K2NaLaF6 (space group I4/m, no. 87), (001) biaxial strain, ε = +0.75% by HSE06 hybrid DFT → volume per atom 18.4 Å^3/atom
NbS3-I (space group P-1, no. 2), +3% [100]/[010] shear strain by rev-vdW-DF2 → computed min. direct gap 0.523 eV [expt.: unstrained NbS3 (type II, P21/m): band gap = 0.38 eV (Peierls gap 2Δ of the charge-density-wave state)]
CsHgScF6 (space group P312, no. 149), at the lattice parameters of CsHgGaF6 by SCAN0 → computed min. direct gap 6.527 eV
Lu2Rh5B4 (space group Fmmm, no. 69) by DFT (PBEsol) → density of states within about 0.4 eV of the Fermi energy 0.311 states/eV per atom
YPdGeSi (space group Cmcm, no. 63), (010) biaxial strain, ε = +1% by r2SCAN meta-GGA → d_max from Si to its first coordination shell 2.427 Å, (010) out-of-plane strain -1.181 %
N-Nb2O5, (001) biaxial strain, ε = -1% by DFT (PBEsol) → volume per atom 13.8 Å^3/atom [expt.: unstrained Nb2O5 (C2/c): volume = 11.91 Å³/atom (diffraction)]
In4NAs3 (space group Pmm2, no. 25), (001) biaxial strain, ε = +1.5% by MS2 → density of states within about 0.2 eV of the Fermi energy 0.033 states/eV per atom
AuCuFe2O4 (space group P-6m2, no. 187), (0001) biaxial strain, ε = -2.4% by SCAN+rVV10 → volume per atom 11.2 Å^3/atom